Q: What does PET-OMAD-S (machine-learned potential) give for CaPb3 (Pm-3m)?
A: The volume is 28.7 Å³ per atom.
Measurements on it find a volume of 29.25 Å³/atom (diffraction).

Task: estimate the DFT-r2SCAN result for Mg2LuNbO6 (R3).
Answer: volume 11.4 Å³ per atom

Q: What does vdW-DF3-opt1 give for MgZnIn2F6 (Fm-3m, cubic)?
A: The volume is 13.6 Å³ per atom.

Task: estimate the DFT-r2SCAN result for Mo2W5 (R-3m, rhombohedral).
Answer: volume 15.8 Å³ per atom

Task: estimate the EAM (force field) result for FePtNi2 (F222, orthorhombic).
Answer: volume 11.6 Å³ per atom

Q: What does DFT-r2SCAN give for MgZn4SSe4 (I-4m2, tetragonal) (+2% uniaxial strain parallel to [001])?
A: The volume is 22.8 Å³ per atom.

Q: What does DFT-HSE06 give for BaCa2Zn3O3S3 (R3)?
A: The volume is 18.6 Å³ per atom.

Q: What does DFT-HSE06 give for SrCu2Sn2 (C2/m)?
A: The volume is 22.6 Å³ per atom.